At the DFT (PBE) level, P replacing Ge (site 1 of 6) in ordered Ge0.6Si0.4 (space group R3m) (5.56% P) shows a lattice constant a of 3.979 Å, a lattice constant c of 48.53 Å, a ⟨dNN⟩ (dopant site, 4-fold coordination) of 2.401 Å and a relative change in volume per atom of -0.594 %.
At the PBE+D3(BJ) level, the AuAg (010) surface (space group Pmmn) (12.1 Å film) shows a density of states within about 0.2 eV of the Fermi energy of 0.320 states/eV per atom.
According to PBE+D3(BJ), an ultrathin sheet of skippenite (Bi2Se2Te) (space group R-3m) (2 layers) has a calculated direct band gap of 0.727 eV. When bulk Bi2Se2Te (alloy, R-3m) is measured, the band gap is 0.25 eV (ARPES at 10-80 K).
At the DFT (PBEsol) level, Ni replacing Cu in CuAu-ordered CuInS2 (1 in 8) shows a ΔE_sub of 0.59 eV.
According to DFT-LDA, ScBi2AlO6 (space group R3) has a mean atomic volume of 11.9 Å3/atom.
At the DFT (PBEsol) level, the (010) surface of ScTaO4 (space group P-1) (5.1 Å film) shows an ionization potential of 3.90 eV.
According to DFT (PBE), the Ga5AlAs6 (010) surface (space group Cm) (6.1 Å film) (remark: doubtful: the reference from which the result counts may be unsound) has a specific surface energy of 0.60 J/m2.
At the DFT (PBEsol) level, the wurtzite GaP (10-10) surface (6.6 Å film) shows an ionization potential of 5.30 eV. Measurements on GaP (F-43m) find an ionisation energy of 5.83 eV (photothreshold).
At the SevenNet-0 (machine-learned potential) level, Be3Zn3S4Se2 (space group Cm) shows a ΔHf of -0.85 eV atom⁻¹.
According to DFT (PBEsol), C replacing N (site 3 of 3) in ordered Hf0.6Zr0.4N (space group Immm) (10% C) has a lattice constant a of 3.202 Å, a lattice constant b of 4.530 Å, a lattice constant c of 16.01 Å, a ⟨dNN⟩ (dopant site, 6-fold coordination) of 2.253 Å and a relative change in volume per atom of 0.828 %.
At the DFT (PBE) level, PdAu2AgCu2Sn2 (space group Pm) shows a mean atomic volume of 17.6 Å3/atom.
According to RPBE, a film with its surfaces parallel to the (001) planes of TaB (about 8 Å thick, with Nb for the outermost Ta) (remark: doubtful) has a density of states within about 0.2 eV of the Fermi energy of 0.273 states/eV per atom.